vdW-DF3-opt2, Reuss's bound, as under hydrostatic pressure gives paraelectric SbSI in Pnma a K_0 of 21 GPa.

BLYP predicts that CuAl2-type NiZr2 has a formation energy per atom of -0.36 eV atom⁻¹. Experiment gives NiZr2 (I4/mcm) a formation enthalpy of -112 kJ/mol (powder, calorimetry).

r2SCAN+rVV10 gives Ba2CoO6W in Fm-3m an atomization energy per atom of 6.18 eV atom⁻¹.

vdW-DF-cx gives rock salt AgCl in Fm-3m a single-crystal elastic constant C33 of 77.2 GPa, a single-crystal elastic constant C44 of 3.7 GPa and a single-crystal elastic constant C66 of 3.7 GPa. In experiments on it, the C44 is 6.24 GPa (NaCl type, single crystal, 300 K, adiabatic).

MS2 gives MgO an isotropic shear modulus of 134 GPa, a polycrystalline Young's modulus E of 316 GPa, a Poisson's ratio (polycrystalline average) of 0.184, a single-crystal elastic constant C11 of 311 GPa, a single-crystal elastic constant C12 of 95.0 GPa and a single-crystal elastic constant C13 of 95.0 GPa. Measurements on it find a shear modulus of 131 GPa (periclase, 298 K, VRH aggregate from single-crystal moduli), a Young's modulus of 300 GPa (298 K), a Poisson's ratio of 0.183 (rock salt, 293 K, Hill average of single-crystal constants, resonance), a C11 of 286 GPa (single crystal, 293 K, ultrasonic) and a C12 of 95.1 GPa (rock salt, single crystal, 300 K, Brillouin light scattering with XRD).

r²SCAN gives β-Na2S2 in P63/mmc an atomization energy per atom of 3.02 eV atom⁻¹.

LDA gives C15 V2Zr a volume per atom of 15.4 Å³/atom. Experiment gives it a volume of 17.01 Å³/atom (diffraction).

revPBE+D3 gives hübnerite (MnO4W) (remark: D3 may have made this false; without LO-TO splitting) a highest Γ-point phonon frequency of 796 cm^-1. When MnO4W (P2/c) is measured, the highest zone-centre phonon is 885 cm⁻¹ (wolframite, 298 K, highest Raman-active mode, Ag; infrared modes not listed, Raman spectroscopy).